Computed values

With vdW-DF-cx, we obtain for α-diplatinum silicide a cell volume per atom of 15 Å3/atom. When Pt2Si (I4/mmm) is measured, the volume is 15.49 Å³/atom (diffraction).
With vdW-DF-cx, we obtain for cubic NbRh3 (Pm-3m, cubic) an a-axis length of 3.853 Å. When it is measured, a = 3.857 Å (diffraction).
With r2SCAN0, we obtain for pyrite-type ruthenium(IV) oxide a calculated band gap of 2.2 eV. Measurements on RuO2 (P42/mnm) find a band gap of 0 eV (a metal, no gap).
With r2SCAN, we obtain for layered LCO an ω_max(Γ) with LO-TO splitting of 686 cm^-1.
Calculations on AlB2-type TiB2 (P6/mmm) with r2SCAN yield a stiffness matrix element C66 of 304 GPa. In the lab, it shows a C66 of 299 GPa (single crystal, 300 K, rectangular parallelepiped resonance).
Calculations on tetragonal TlAgTe2 (I-4m2, tetragonal) with r2SCAN+D4 yield a formation energy per atom of 0.0 eV per atom. As measured, it has a formation enthalpy of -62.1 kJ/mol, or -0.1609 eV/atom (298 K, EMF).
Calculations on wurtzite cadmium selenide with LDA yield an a-axis length of 4.249 Å and a c lattice constant of 6.939 Å. In experiments on CdSe (P63mc), a = 4.3 Å (hexagonal, point group 6mm, single crystal).
With r2SCAN, we obtain for cubic rhenium monosilicide (P213, cubic) a formation energy per atom of -0.3 eV per atom. As measured, ReSi (P213) has a formation enthalpy of -52.7 kJ/mol (298 K).
With PBE, we obtain for monoclinic Ag2MoI4O14 (C2/c, monoclinic) an a-axis length of 12.722 Å, a lattice parameter b of 5.898 Å, a c lattice constant of 17.789 Å and a lattice angle β of 98.25 degrees.
With vdW-DF-cx, we obtain for CaAlSiN3 (Cc) a formation energy per atom of -1.5 eV per atom.
With PBE+D3, we obtain for RbTi2(PO4)3 (R-3c) a cell volume per atom of 13 Å3/atom. Experiment gives RbTi2(PO4)3 (R-3c) a volume of 12.97 Å³/atom (295 K, diffraction).
Calculations on SrB6 (Pm-3m) with PBE0 yield a calculated band gap of 1.1 eV. Experimentally, it has a band gap of 1.15 eV (cubic hexaboride, single crystal, ARPES).
Calculations on PdTe2 (P-3m1) with rev-vdW-DF2 yield a formation energy per atom of -0.3 eV per atom. When it is measured, the formation enthalpy is -75.75 kJ/mol (298.15 K, solution calorimetry).
With rev-vdW-DF2, we obtain for AuBe5-type ZrNi5 an a-axis length of 6.661 Å. In the lab, ZrNi5 (F-43m) shows a = 6.707 Å (AuBe5 type, powder).
With HSEsol, we obtain for tetragonal CeRu2Si2 (I4/mmm, tetragonal) a compression modulus of 141 GPa.
Calculations on InBr (Cmcm) with BLYP (remark: it relaxed far from the starting structure) yield a formation energy per atom of -0.9 eV per atom. As measured, it has a formation enthalpy of -175 kJ/mol, or -0.907 eV/atom (298 K).